DFT results

Li2SnTeO6 (Pnn2) by DFT-HSE06 => calculated electronic band gap 4.25 eV; vs expt.: band gap = 4.0 eV
melilite-type Ca2O7Si2Zn, (001) facet by DFT-r2SCAN => surface energy 1.11 J/m²
CdHg2Te3 (Cc), start: HSE06 by GW (G₀W₀@HSE06) => calculated electronic band gap 0.55 eV
SnN2 (Pa-3) by DFT-r2SCAN => net magnetic moment μ 0.00 Bohr magnetons per atom
Ag4Sr3Zn4 (Immm) by DFT-r2SCAN => cell volume per atom 24.0 Å³/atom
Si3Ti5 (P63/mcm), (0001) facet, same orientation, cut at a different position by DFT-r2SCAN => surface energy 2.20 J/m²
CaPd (Pm-3m) by BEEF-vdW => net magnetic moment μ 0.00 Bohr magnetons per atom
Hf4N6Pr (Cmcm), neutral vacancy on the nitrogen sublattice, nitrogen chemical potential at its upper limit by DFT-r2SCAN => energy of formation 4.17 eV
KAlTe2 (I4/mcm) by r²SCAN, harmonic => min ω_opt(Γ) (r2SCAN, < 0 if imaginary) 59 1/cm, r2SCAN wavenumber of the highest optical mode at Γ excluding the non-analytical term 343 1/cm, lowest cell-doubling phonon frequency (r2SCAN, negative if imaginary) 36 1/cm, frequency of the most unstable phonon mode from r2SCAN (negative, or 0 if all modes are stable) 0 1/cm, highest r2SCAN phonon frequency 358 1/cm, avg. phonon freq. (DFT, r2SCAN) 139 1/cm
AuCd3Pd4 (Pmmm), (112) facet by RPBE => oxygen adsorption energy calculated with the RPBE functional 1.61 eV, CO adsorption energy using the revised PBE functional of Hammer, Hansen and Nørskov -0.95 eV, energy of adsorption of O minus that of CO using the Hammer–Hansen–Nørskov revised PBE (RPBE) functional 2.565 eV
purple plague (Al2Au) (Fm-3m), (100) facet by DFT-r2SCAN => surface energy 1.58 J/m²
C7Ga8Zr (R-3m) by DFT-r2SCAN => ρ_calc 6.16 g/cm3, energy relative to competing phases 389 meV/atom, E_coh 4.85 eV/atom, N(EF) 0.05 per eV per atom
Er3Ni6Si2 (Im-3m), (110) facet, slab: large by RPBE => hydrogen adsorption energy calculated with the RPBE functional -1.08 eV
SSe3Sn4 (Pm) by DFT-HSE06 => calculated electronic band gap 1.12 eV; vs expt.: SSe3Sn4 (alloy, Pnma): band gap = 0.94 eV (300 K)
6-MnP4 (P-1) by DFT-r2SCAN => rigidity modulus 126 GPa, Young's modulus 294 GPa
CGeTa3 (Cmcm), (130) facet by DFT-r2SCAN (remark: on (130), with the saddle 0.14 eV below the gas) => dissociative adsorption barrier of gas-phase NH3 (r2SCAN) 0.00 eV
Lu2MgSe4 (Pnma) by the study of doping limits (r²SCAN, against HSE06's band edges) => E_CBM − E_pin for n-type doping -0.03 eV
Sc2O3 (R-3), no spin by r²SCAN+rVV10 => E_form -3.88 eV/atom; vs expt.: Sc2O3 (Ia-3): formation enthalpy = -455.6 kcal/mol (298 K)
Ge4Ir3 (Pnma) by DFT-r2SCAN => E_form -0.29 eV/atom
GdO2Y (P63/mmc), sulfur interstitial by DFT-r2SCAN => binding energy of an extra sulfur atom to the host lattice 1.64 eV, volume occupied by a single inserted S atom 10.0 Å³, net spin moment change of the simulation cell after inserting one sulfur atom 0.69 μ_B
Cu3Au-type Mn3Sb, (111) facet by RPBE => adsorption energy of intact NH3 (RPBE) -0.17 eV
C6N6O3 (P63/m) by DFT-HSE06 => calculated electronic band gap 5.36 eV
Ba2CuO4Sc (P4/mmm) by the study of doping limits (r²SCAN, against HSE06's band edges) => E_CBM − E_pin for n-type doping 0.733 eV, E_pin(p-type) − E_VBM 0.51 eV
Nd2O4Pd (Cmce), (111) facet by DFT-r2SCAN => surface energy 1.23 J/m²
Co7Fe (Fm-3m), (211) facet by DFT-r2SCAN => surface energy 2.71 J/m²
BNi3 (Pnma) by DFT-r2SCAN => ρ_calc 8.48 g/cm3, energy relative to competing phases -13 meV/atom, E_coh 5.28 eV/atom, N(EF) 0.65 per eV per atom; vs expt.: density = 8.17 g/cm³ (298 K)
Lu2O7Zr2 (C2/m), hydrogen interstitial by the study of a defect (r²SCAN, against HSE06's band edges) => formation energy of the defect with the Fermi level at mid-gap, under growth conditions that favour it 0.61 eV
NiAs-type NbS (P63/mmc) by DFT-r2SCAN => E_form -1.07 eV/atom
B2BaNa4O30Si10Ti2 (P-1) by DFT-r2SCAN => cell volume per atom 12.1 Å³/atom
CaHgCd2 (Cmcm) by DFT-r2SCAN => E_form -0.36 eV/atom
BiTeTl3 (P4/nmm) by DFT-r2SCAN => net magnetic moment μ 0.00 Bohr magnetons per atom
BaHfO9Si3 (P-6c2) by DFT-r2SCAN => E_form -3.31 eV/atom